First-principles data

Q: What does PET-OMAD-S (machine-learned potential) give for AlGa2BN4 (Cm) (at 5 GPa)?
A: The volume is 9 Å³ per atom.

Task: estimate the PBE+D3(BJ) result for Mo2S4Se2W (No. 8) (-1.5% uniaxial strain along [010]).
Answer: volume 18 Å³ per atom

Task: estimate the r2SCAN meta-GGA result for AuSbSn8 (No. 21).
Answer: volume 28 Å³ per atom

Q: What does DFT (PBE) give for InTl (No. 227)?
A: The volume is 29 Å³ per atom.

Task: estimate the DFT (PBEsol) result for O4TiV (No. 65) (-0.8% biaxial strain in the (100) plane).
Answer: volume 10 Å³ per atom

Q: What does DFT (PBEsol) give for GdInPt4 (No. 216) (+0.75% biaxial strain in the (001) plane)?
A: The volume is 18 Å³ per atom.

Task: estimate the CHGNet 0.3.0 (machine-learned potential) result for CSi7 (No. 215) (-3% biaxial strain in the (001) plane).
Answer: volume 17 Å³ per atom

Q: What does DFT (PBE) give for Fe4NaSb12 (No. 204)?
A: The volume is 23 Å³ per atom.

Task: estimate the MACE-MPA-0 (machine-learned potential) result for Ge2N2O (No. 36) (-2.4% biaxial strain in the (100) plane).
Answer: volume 14 Å³ per atom
Experiment gives unstrained Ge2N2O (Cmc21) a volume of 13.68 Å³/atom (diffraction).

Q: What does SevenNet-0 (machine-learned potential) give for Sn3S2Se (C2/c)?
A: The volume is 26 Å³ per atom.

Task: estimate the PET-OMAD-S (machine-learned potential) result for O6SW (No. 139) (at 7.5 GPa).
Answer: volume 11 Å³ per atom

Task: estimate the DFT (PBE) result for HfO8Ta3 (No. 148).
Answer: volume 11 Å³ per atom

Q: What does PET-OMat-S (machine-learned potential) give for CHfN2Ti2 (No. 156) (-1.2% biaxial strain in the (0001) plane)?
A: The volume is 10 Å³ per atom.

Q: What does DFT (PBEsol) give for C3Ge2Pb5 (No. 156) (at 4.5 GPa)?
A: The volume is 21 Å³ per atom.

Q: What does DFT (PBE) give for carborundum (No. 194)?
A: The volume is 9 Å³ per atom.
In the lab, SiC (R3m) shows a volume of 10.33 Å³/atom (diffraction).

Q: What does DFT (PBE) give for Zr3VB4 (Pm)?
A: The volume is 12 Å³ per atom.

Q: What does PET-OMat-S (machine-learned potential) give for PbSnSeTe (R3m) (-3.6% biaxial strain in the (0001) plane)?
A: The volume is 31 Å³ per atom.

Q: What does DFT-LDA give for ordered Sn0.25Si0.75 (No. 160)?
A: The volume is 23 Å³ per atom.

Q: What does CHGNet 0.3.0+D3(BJ) (machine-learned potential) give for LaBiAl2O6 (R32)?
A: The volume is 11 Å³ per atom.

Q: What does PET-OMat-S (machine-learned potential) give for TiV3O6 (R3)?
A: The volume is 11 Å³ per atom.

Q: What does DFT (PBE) give for Hf2V (No. 164) (+1% biaxial strain in the (0001) plane)?
A: The volume is 20 Å³ per atom.

Q: What does DFT (PBE) give for ordered Ta0.5Nb0.5O2 (No. 65)?
A: The volume is 12 Å³ per atom.

Q: What does PBE+U give for MnO9Sr3Ti2 (No. 194)?
A: The volume is 12 Å³ per atom.

Task: estimate the MACE-MPA-0 (machine-learned potential) result for europium sulphide (No. 225).
Answer: volume 25 Å³ per atom
Measurements on it find a volume of 26.58 Å³/atom (diffraction).